Computed values

Ta3Sb4 (C2/m, No. 12) was studied in r²SCAN+rVV10, where its mean atomic volume equals 22.5 Å3/atom. Ni2WO6 (C2/c, No. 15) was studied in r²SCAN+U, where its mean atomic volume equals 11.9 Å3/atom. Within DFT-r2SCAN, Fe3CoBe16Si4 (P-43m, No. 215) is found to have a mean atomic volume of 8.2 Å3/atom. Ba2NiRuTe6 (P-6m2, No. 187) was studied in DFT-r2SCAN, where its mean atomic volume equals 29.9 Å3/atom. Within r²SCAN+rVV10, MgGeBi2 (P3m1, No. 156) is found to have a mean atomic volume of 29.8 Å3/atom. Ca2YP (P4/nmm, No. 129) was studied in DFT-r2SCAN, where its mean atomic volume equals 33.2 Å3/atom. Mg3B2N4 (P2/c, No. 13) was studied in DFT-r2SCAN, where its mean atomic volume equals 14.4 Å3/atom. Within DFT-r2SCAN, Ir2FeGa (P42/mmc, No. 131) is found to have a mean atomic volume of 13.6 Å3/atom. Within DFT-r2SCAN, CsHgBi (Cmcm) is found to have a mean atomic volume of 47.8 Å3/atom. In the lab, ZnSiO3 (C2/c) shows a volume of 11.05 Å³/atom (diffraction). Within DFT-r2SCAN, ZnSiO3 (P63/mmc, No. 194) is found to have a mean atomic volume of 9.4 Å3/atom. Ga2N (C2221) was studied in DFT-r2SCAN, where its mean atomic volume equals 14.1 Å3/atom. SrNiHf2O6 (P21) was studied in r²SCAN+U, where its mean atomic volume equals 12.0 Å3/atom. Within DFT-r2SCAN, In2SnO5 (Cc, No. 9) (NM calculation) is found to have a mean atomic volume of 12.7 Å3/atom. WCr2Be4B4 (I4/mmm, No. 139) was studied in DFT-r2SCAN, where its mean atomic volume equals 8.2 Å3/atom. ScAlP2 (P3m1, No. 156) was studied in r²SCAN+rVV10, where its mean atomic volume equals 20.1 Å3/atom. Within DFT-r2SCAN, Mn4NiSi5 (P212121, No. 19) is found to have a mean atomic volume of 11.6 Å3/atom. Within DFT-r2SCAN, Sc2W (P4/nmm) is found to have a mean atomic volume of 21.9 Å3/atom. SrHfS3 (C2/m, No. 12) was studied in r²SCAN+rVV10, where its mean atomic volume equals 24.1 Å3/atom. LiNiB6 (Cmce, No. 64) (NM calculation) was studied in DFT-r2SCAN, where its mean atomic volume equals 8.0 Å3/atom. BiGeSe3 (R-3, No. 148) (NM calculation) was studied in r²SCAN+rVV10, where its mean atomic volume equals 27.8 Å3/atom. CrRuO4 (C2/m, No. 12) was studied in r²SCAN+U, where its mean atomic volume equals 10.1 Å3/atom. BiCu(CO3)2 (Pbcn, No. 60) was studied in r²SCAN+rVV10, where its mean atomic volume equals 11.5 Å3/atom. Within DFT-r2SCAN, Ba2Fe2Zn2As3P (P4mm) is found to have a mean atomic volume of 21.7 Å3/atom. Within r²SCAN+rVV10, Ag2InAs (F-43m, No. 216) is found to have a mean atomic volume of 19.5 Å3/atom.